Calculated properties

Within r2SCAN, delafossite silver gallium oxide (R3̄m) (at 10 GPa) is found to have an a-axis lattice constant of 2.925 Å, a length of lattice vector c of 18.42 Å, a density of 7.651 g cm⁻³, an average nearest-neighbor distance of 1.990 Å, a smallest first-neighbour distance of gallium of 1.966 Å and a maximum distance from Ga to its first-shell neighbors of 1.966 Å. In experiments on AgGaO2 (3-layer polytype, R-3m) at ambient pressure, a = 2.989, c = 18.534 Å (powder). Within MEAM (force field), Mn3FeNi2 (P4/mmm) (+3% biaxial strain in the (110) plane, other dimensions held) is found to have a lowest optical phonon frequency at Γ (imaginary shown as negative) of 117.5 cm⁻¹. ordered Mg₀.₂₅Zn₀.₇₅WO₄ (P2) was studied in CAM-B3LYP, where its calculated minimum direct band gap equals 7.655 eV. Within r2SCAN, InGa5Sb4As2 (P1) (remark: without LO-TO splitting) is found to have a highest phonon wavenumber at q = 0 (without LO–TO splitting) of 252 cm⁻¹.